Computed values

Calculations on Ta₂VC₃ in Immm (biaxially strained by -0.75% in the (100) plane) with LDA yield a volume of 10.0 A^3/atom. Calculations on fluorite SiO₂ with PBE yield a static dielectric constant ε0 of 43.4. Experimentally, SiO2 (amorphous) has a static permittivity of 3.78 (298 K). Calculations on RuCoNiSi₆ in I4mm (at a pressure of 6 GPa) with MACE-MPA-0 (machine-learned potential) yield a volume of 13.4 A^3/atom. Calculations on YScTa₂O₈ in P2 (biaxially strained by +1.6% in the (001) plane) with AM05 yield a mh* (harmonic average over directions) of 2.314 m0, an E_strain of 4.584 meV per atom and a mean in-plane stress (negative in compression) of 3.763 GPa. With GW (G₀W₀@LDA), we obtain for hexagonal diamond Si in P63/mmc (+3% biaxial strain in the (0001) plane) a calculated Eg of 0.93 eV. In experiments on unstrained Si (4-layer polytype, P63/mmc), the band gap is 1.2 eV (optical transmission). Calculations on MoVS₄ in P6̄m2 (-1% uniaxial deformation along [11̄00]) with PBE+D3(BJ) yield an a of 3.122 Å, a length of lattice vector c of 11.83 Å, a density of 4.548 g/cm^3, an average nearest-neighbor distance ⟨dNN⟩ of 2.361 Å, a shortest center-to-vertex distance in the V coordination polyhedron of 2.333 Å and a first-shell V bond distance (max.) of 2.341 Å. With PBE0@PBE, we obtain for ordered Mg₀.₁₂₅Zn₀.₈₇₅O in Pm (biaxially strained by +1.6% in the (010) plane) a calculated Eg of 3.36 eV. With PBEsol, we obtain for Ni2GeSi in Pmn21 (+2% uniaxial strain along [010], other dimensions held) a calculated Eg of 0.00 eV. With PBEsol, we obtain for Li2HCl in R-3m (+3% uniaxial strain along [1-100], other dimensions held) a calculated min. direct gap of 3.748 eV. With PBE, we obtain for Al₂CO in P6̄m2 a calculated Eg of 1.72 eV. Calculations on ordered Ge₀.₂₅Si₀.₇₅C in P3m1 (using the PbSi₃C₄ cell parameters) with GFN1-xTB (tight binding) yield a calculated Eg of 2.58 eV. Calculations on PtNi5 in Cmmm (no spin) with PBEsol (remark: doubtful: it includes the strain energy of another functional's geometry) yield an E − E(FM start) of 41.20 meV per Ni atom. With AM05, we obtain for TiNb₅W₂C₄ in Pm (-0.8% uniaxial deformation along [001]) a volume of 13.1 A^3/atom. Calculations on VWCrN₃ in P3m1 (using the TaWCrN₃ cell parameters) with r²SCAN yield a magnetic moment per atom of 0.66 μ_B/atom. With PBE, we obtain for TiTaO4 in Cmmm (on the lattice of TiVO4) a mean density of states in a window of roughly ±0.2 eV centred on EF of 0.546 states/eV per atom. With PBE, we obtain for Ta₃SbO₁₀ in Pm (ε = +2.25% along [010], all other strain components zero) an effective mass of electrons of 0.64 m0.